First-principles data

Formula; Space group; Case; Functional; Remark; Calculated direct band gap [eV]; measured
Na2PtH6; Fm-3m; -; HSE06@PBE; -; 5.342; -
low quartz (SiO2); -; (0001) slab, film thickness 9.2 Å; PBE; -; 3.690; bulk SiO2 (P42/mnm): optical gap = 8.75 eV (single crystal, 290 K, optical absorption threshold)
HfZrS4; C2/m; sheet, 2 layers; HSE06@PBE; -; 2.007; -
Sn3Ge5S3Se5; Pm; sheet, 1 layer; r2SCAN; -; 1.197; -
α-CdSO4; Pmn21; (100) surface, 9.9 Å film; HSE06@PBE; -; 4.926; -
(110) rock-salt CaTe surface; -; film thickness 8.9 Å; HSE06; -; 2.627; -
zinc-blende GaN; F-43m, #216; -; HSE06@PBE; -; 3.031; band gap = 3.3 eV (cubic)
BiSbSe2Te; R3m; sheet, 2 layers; GLLB-SC; -; 0.774; bulk BiSbSe2Te (tetradymite solid solution, R-3m): band gap = 0.3 eV (77 K, scanning tunneling spectroscopy)
(10-10) wurtzite GaP surface; -; film thickness 13.3 Å; HSE06@PBE; -; 2.229; GaP (P63mc): band gap = 2.19 eV (nanostructure, film, 10 K, photoluminescence excitation)
Li2NbBiO6; R-3; (11-20) surface, 10.5 Å film; LDA; -; 0.781; -
(100) orthorhombic PdSeS surface; Pca21, #29; film thickness 8.5 Å; HSE03; doubtful: the gap is so narrow that the bands may be crossed or inverted; 0.236; bulk PdSeS (alloy, Pbca): band gap = 0.65 eV
Cs2SnI6; Fm-3m; (111) surface, 13.9 Å film; PBE0@PBE; -; 1.927; -
MoSSe; P63mc; sheet, 2 layers; PBE+D3(BJ); -; 1.071; -
BiSb7Te12; R3m; sheet, 1 layer; HSE03; -; 1.080; -
CaFCl; P63/mmc; (11-20) surface, 7.9 Å film; HSE06@PBE; -; 6.901; -
(010) monoclinic GaAlO3 surface; Cc, #9; film thickness 11.2 Å; HSE06@PBE; -; 4.944; GaAlO3 (alloy, R-3c): band gap = 6.45 eV (film, XPS energy-loss onset)